Calculated properties

Sb$_3$Te$_2$S (P$\bar{3}$m1); rev-vdW-DF2; mean atomic volume 30 Å^3/atom
Cd3BeTe4 (P-43m); r2SCAN+rVV10; mean atomic volume 31 Å^3/atom
Sr$_3$Ni$_2$H$_9$ (I4/mmm); r2SCAN; mean atomic volume 11 Å^3/atom
NbSbO5 (C2/c); r2SCAN; mean atomic volume 12 Å^3/atom
SrGe$_3$ (I4/mmm); r2SCAN; mean atomic volume 23 Å^3/atom
Zr$_2$GeTe (R3m); r2SCAN; mean atomic volume 23 Å^3/atom
Dy$_3$Ni$_6$Al$_2$ (Im$\bar{3}$m); r2SCAN; mean atomic volume 16 Å^3/atom [expt.: volume 16.12 Å³/atom (diffraction)]
rock-salt LaP (Fm-3m); r2SCAN; mean atomic volume 28 Å^3/atom [expt.: volume 27.18 Å³/atom (diffraction)]